DFT results

Calculations on trigonal Ca2Os2O7 in P3_121 with r2SCAN meta-GGA yield a volume of 12.2 Å³/atom. When Ca2Os2O7 (Imma) is measured, the volume is 12.22 Å³/atom (diffraction).

With r2SCAN meta-GGA, we obtain for orthorhombic Zn2MoO5 in Pnma a volume of 13.5 Å³/atom.

Calculations on rhombohedral V2Be17 in R-3m with r2SCAN meta-GGA yield a volume of 8.5 Å³/atom.

With r2SCAN meta-GGA, we obtain for tetragonal Mn5Pd4Sn3 in I4/mmm a volume of 16.4 Å³/atom.

With r²SCAN+rVV10, we obtain for monoclinic Ag4PtSe3 in C2/m a volume of 20.3 Å³/atom.

With r2SCAN meta-GGA, we obtain for orthorhombic Co2Ni4Si3 in Amm2 a volume of 10.7 Å³/atom.

With r2SCAN meta-GGA, we obtain for orthorhombic ZrTiMn2Ge2 in Amm2 a volume of 16.3 Å³/atom.

With r2SCAN meta-GGA, we obtain for BaO in P42/mmc a volume of 25.5 Å³/atom.

Calculations on hexagonal La3TiBi5 in P6_3/mcm with r2SCAN meta-GGA yield a volume of 30.1 Å³/atom. In the lab, it shows a volume of 29.26 Å³/atom (293 K, diffraction).

With vdW-DF3-opt2, we obtain for trigonal BiGeTe in P-3m1 a volume of 30.6 Å³/atom.

Calculations on monoclinic BaMnSbSe4 in P2_1/c with r2SCAN meta-GGA yield a volume of 29.7 Å³/atom.

Calculations on BiNi2AlO6 in Pca21 with r²SCAN+U+rVV10 yield a volume of 10.2 Å³/atom.